Calculated properties

Crystal	Space group	System	Method	V/N [Å³ per atom]	experimental value
orthorhombic WO3	Pbcn, orthorhombic	at 6 GPa	SevenNet-0 (machine-learned potential)	12.9	WO3 (P21/c) at ambient pressure: volume = 13.22 Å³/atom (diffraction)
Cu2SiS2Te	Imm2, orthorhombic	-	DFT-PBEsol	19.6	-
Hf3TiGa4Sb4	I4mm, tetragonal	-	r²SCAN+SOC	20.8	-
TiMg2	P6/mmm	-	rSCAN	20.0	-
HfNi2B2	Fmmm	-	MACE-MPA-0 (machine-learned potential)	10.2	-
NbNi6Cd	P4/mmm, tetragonal	-	DFT (LDA)	11.8	-
TaCoRh2	P4/mmm, tetragonal	-	hybrid DFT (HSE06)	13.4	-
Ti2InO	P63/mmc, hexagonal	-	SG4	14.1	-
Rh2CdHg3	Cmmm, orthorhombic	uniaxial strain ∥ [010]: +3%	PET-OMat-S (machine-learned potential)	18.9	-
SrCaCdI6	P312	-	r²SCAN+D3(BJ)	41.1	-
YIrH6	R-3m, rhombohedral	-	PET-OMat-S (machine-learned potential)	8.4	-
Ga2AlP2As	P3m1, trigonal	-	GFN1-xTB (tight binding)	22.3	-
MoS3	P4/ncc, tetragonal	-	r²SCAN+D3(BJ)	23.6	-
Li2Mg2TlGaO6	C2, monoclinic	-	MACE-MPA-0 (machine-learned potential)	10.3	-
Na2PbSe2	P-3m1, trigonal	-	DFT-PBEsol	26.8	-
CuAu-type InGaAs2	-	uniaxial strain ∥ [001]: +1%	SCAN+rVV10	25.4	-